In in Fm-3m
functional: r2SCAN
volume: 26.3 Å³/atom
expt.: In (I4/mmm): volume = 25.49 Å³/atom (diffraction)

SnAl2SrO6 in P4/mmm, No. 123
functional: PBE
density of states within about 0.2 eV of the Fermi level: 0.237 states/eV per atom

VTiO4 in I-4m2, No. 119, +1.2% biaxial strain in the (001) plane
functional: PBE
volume: 11.4 Å³/atom

NaSb in P4/mmm, on the lattice of NaBi
functional: PBEsol+SOC
density of states within about 0.2 eV of the Fermi level: 0.375 states/eV per atom
mean Fermi velocity: 9.558 10⁵ m/s

S in P3121
functional: vdW-DF-cx
bulk modulus: 16 GPa
expt.: S (amorphous, glassy): bulk modulus = 7.9 GPa (273 K)

beta-Sn3N4 in P63/m
functional: PBE
volume: 17.2 Å³/atom

Mg2CdZn5O8 in R3m
functional: SCAN
calculated band gap: 0.62 eV

rubidium tetrafluoroborate in Cmcm, No. 63
functional: PBEsol
calculated smallest direct gap: 7.641 eV